Computed values

With GGA-PBEsol, we obtain for a neutral Sb vacancy in NiSb2 [Pnnm] (24-atom cell) a density of states N(E) averaged over approximately E_F ± 0.4 eV of 0.468 states/eV per atom.

Calculations on HgCdSTe [R3m] with MACE-MPA-0 (machine-learned potential) yield a C44 of 11.30 GPa, a Poisson's ratio (Voigt–Reuss–Hill average) of 0.343, an isotropic aggregate V_P of 2.991 km/s, a v_t (polycrystal) of 1.461 km/s and a Debye temperature derived from elastic moduli of 154.1 K.

Calculations on the (11-20) surface of NiAs-type CrTe [P63/mmc] (6.2 Å film) with GGA-PBE yield a density of states N(E) averaged over approximately E_F ± 0.4 eV of 0.495 states/eV per atom, a near-E_F spin polarization of 62.70 % and a max. atomic spin moment m_s of 3.488 μ_B.

Calculations on the (0 1 0) face of copper tin sulfide Cu2SnS3 [Cc] (11.4 Å film) with PBE+D3 (remark: doubtful: the gap is so narrow that the bands may be crossed or inverted) yield a calculated lowest direct bandgap of 0.135 eV.

With GGA-PBEsol, we obtain for the aluminum gallium nitride Al3GaN4 [Pm-3m] a calculated density of 4.988 g/cc, a mean NN distance of 2.049 angstrom, an a of 4.098 angstrom, an average distance from Al to its 6 nearest neighbors of 2.049 angstrom and an average distance from Ga to its 6 nearest neighbors of 2.049 angstrom.

With LDA, we obtain for GaB2N2As [Cm] an a of 9.775 angstrom, a unit cell dimension b of 3.019 angstrom and a unit cell dimension c of 4.387 angstrom.

Calculations on vulcanite CuTe [Pmmn] with LDA yield a density of states N(E) averaged over approximately E_F ± 0.2 eV of 0.355 states/eV per atom and a mean magnitude of the group velocity on the Fermi surface of 7.252 10⁵ m/s.

Calculations on a nanosheet of Pt2SSe3 [Pm] (1 layer) with rev-vdW-DF2 yield a mean NN distance of 2.465 angstrom, a geometric thickness (center to center of the outermost atoms) of 2.737 angstrom, an a of 3.669 angstrom and a unit cell dimension b of 6.355 angstrom.

With GGA-PBEsol, we obtain for the Ti-Ni compound TiNi [P4/mmm] a mean atomic volume of 13.1 Å3/atom. In experiments on TiNi (P21/m), the volume is 13.64 Å³/atom (diffraction).

With GGA-PBE, we obtain for the (010) surface of orthorhombic ZnGeN2 [Pna21] (9.6 Å film) a conduction band minimum below the vacuum level of 4.29 eV.

Calculations on rock-salt ZrC [Fm-3m] with GGA-PBE yield a density of states N(E) averaged over approximately E_F ± 0.4 eV of 0.157 states/eV per atom.

Calculations on a Ge_Sn^{×} center in SnSiGe2 [P-4m2] (32-atom cell) with r²SCAN yield an average nearest-neighbor outward relaxation at the defect site of -0.131 angstrom and a maximum displacement of a host atom from its unrelaxed position of 0.131 angstrom.

Calculations on a nanosheet of indium gallium selenide InGaSe2 [P3m1] (3 layers) with r2SCAN+D3(BJ) yield a mean NN distance of 2.555 angstrom, a geometric thickness (center to center of the outermost atoms) of 21.63 angstrom and an average spacing between adjacent layers of 8.279 angstrom.

With r²SCAN, we obtain for Ba2TiNbO6 [Cmmm] a density of states N(E) averaged over approximately E_F ± 0.4 eV of 0.225 states/eV per atom.

With LDA, we obtain for the (0 0 1) face of fcc Li (15.1 Å film) a calculated band gap E_g of 0.00 eV. When bulk Li (phase not stated) is measured, the band gap is 0 eV (a metal, no gap).

With r²SCAN, we obtain for a neutral Li interstitial in YAlO3 [Imma] (40-atom cell) a maximum displacement of a host atom from its unrelaxed position of 0.440 angstrom.

With GGA-PBE, we obtain for the (010) surface of HfZrNiP [P21/m] (5.4 Å film) an E_vac − E_F of 3.56 eV.

With SevenNet-0 (machine-learned potential), we obtain for ZnMgSSe [P3m1] a C44 of 18.72 GPa, a Poisson's ratio (Voigt–Reuss–Hill average) of 0.326, an isotropic aggregate V_P of 4.795 km/s, a v_t (polycrystal) of 2.436 km/s and a Debye temperature derived from elastic moduli of 284.4 K.

With r2SCAN+rVV10, we obtain for a V_Te^{×} center in WTaS3Te [P3m1] (24-atom cell) a density of states N(E) averaged over approximately E_F ± 0.4 eV of 0.397 states/eV per atom.

With GGA-PBE, we obtain for a V_In^{×} center in InCuGeSe4 [I-4] (35-atom cell) (remark: doubtful: the moment doesn't fit the electron count, so bands are partly filled on this k-mesh) a calculated widest gap in the density of states around E_F of 0.760 eV and a calculated occupied-unoccupied gap of 0.000 eV. Measurements on undoped InCuGeSe4 (tetragonal) find a band gap of 1.26 eV.

Calculations on a N_O center in ZrHfCO [R3m] (1 in 7) with r²SCAN yield a density of states N(E) averaged over approximately E_F ± 0.4 eV of 0.268 states/eV per atom.

With GGA-PBEsol, we obtain for the (0 1 0) face of yttrium tantalum oxide YTaO4 [P2/c] (10.7 Å film) a conduction band minimum below the vacuum level of 3.25 eV.

Calculations on an Ag_Ni center in half-Heusler NiScSb [F-43m] (12.5% Ag) with LAK (remark: doubtful) yield a total spin moment m_s of the cell of 0.242 μ_B and a max. atomic spin moment m_s of 0.022 μ_B.

Calculations on an Al_i^{×} center in Al5BP6 [Cm] (36-atom cell, from the pure elements) with GGA-PBE yield an E_f of 1.70 eV.

With GGA-PBE, we obtain for a (10-10) slab of titanium sulfide TiS (about 8 Å thick, with O for the outermost S) a mean NN distance of 2.297 angstrom, a geometric thickness (center to center of the outermost atoms) of 6.457 angstrom and a distance from a substituent to the closest unsubstituted atom of the slab of 2.157 angstrom.

Calculations on the (1 0 0) face of rutile VO2 [P42/mnm] (9.1 Å film) with GGA-PBEsol yield a net spin moment of 0.33 Bohr magnetons per atom.

Calculations on a nanosheet of hafnium zirconium selenide Hf4ZrSe10 [C2/m] (1 layer) with r²SCAN yield a calculated band gap E_g of 0.95 eV.

With LDA, we obtain for a Bi_S center (next to 3 Nb) in hafnium niobium sulfide HfNbS4 [P-3m1] (25% Bi) a density of states N(E) averaged over approximately E_F ± 0.4 eV of 0.422 states/eV per atom.

Calculations on the chromium molybdenum nitride CrMoN2 [P-3m1] with revTPSS (remark: doubtful) yield a calculated band gap E_g of 0.00 eV.

With LDA, we obtain for a nanosheet of CrSiTe3 [R-3] (1 layer) a max. atomic spin moment m_s of 3.568 μ_B.

With PBE+D3(BJ), we obtain for a nanosheet of WSeS [C2/m] (1 layer) a calculated band gap E_g of 1.79 eV. In experiments on WSeS (P3m1), the optical gap is 1.84 eV (film, 1 layer, photoluminescence band centre).

Calculations on a Ga_Si center (site 1 of 4) in titanium niobium silicide TiNbSi4 [Pmma] (6.25% Ga) with GGA-PBEsol (remark: doubtful: the average over energy may be far from the value at the Fermi level itself, and can even change the other way) yield a density of states N(E) averaged over approximately E_F ± 0.4 eV of 0.335 states/eV per atom.